Computed values

Task: estimate the HSE06@PBE result for ordered Ge0.5Si2.5N4 in I-4 (+2.25% biaxial strain in the (100) plane, other dimensions held).
Answer: computed band gap 4.61 eV

Q: What does BLYP give for MoCo2Al in P4/mmm?
A: The density of states within about 0.2 eV of the Fermi level is 0.515 states/eV per atom and the mean Fermi velocity is 3.747 10⁵ m/s.

Task: estimate the DFT (r2SCAN) result for a two-dimensional structure of P2Se3 (-1% uniaxial strain in its plane, at right angles to a shortest lattice vector).
Answer: electron affinity 3.56 eV

In the lab, unstrained ZnGeN2 (Pna21) shows a band gap of 3.2 eV (powder, diffuse reflectance at room temperature).
Task: estimate the HSE06@PBE result for β-NaFeO2-type ZnGeN2 (+4.5% biaxial strain in the (001) plane).
Answer: computed band gap 2.59 eV

Q: What does DFT-PBEsol give for Nb2SnBa3O9 in P-3m1 (+2.25% shear strain between [11-20] and [1-100])?
A: The computed band gap is 1.04 eV.

Task: estimate the WC result for FeNiB2 in I-4m2.
Answer: density of states within about 0.2 eV of the Fermi level 0.614 states/eV per atom, spin polarisation near the Fermi level -42.06 % and largest spin moment on one atom 1.093 μB

Task: estimate the DFT-PBEsol result for AlInO3 in R3m (-2.25% biaxial strain in the (10-10) plane).
Answer: energy relative to the unstrained cell 10.74 meV/atom and mean in-plane stress, positive in tension -7.037 GPa

When unstrained Cu4Na2S3 (C2/m) is measured, the volume is 16.50 Å³/atom (diffraction).
Task: estimate the DFT (r2SCAN) result for Cu4Na2S3 in C2/m (-2.4% biaxial strain in the (010) plane).
Answer: volume 15.8 Å³/atom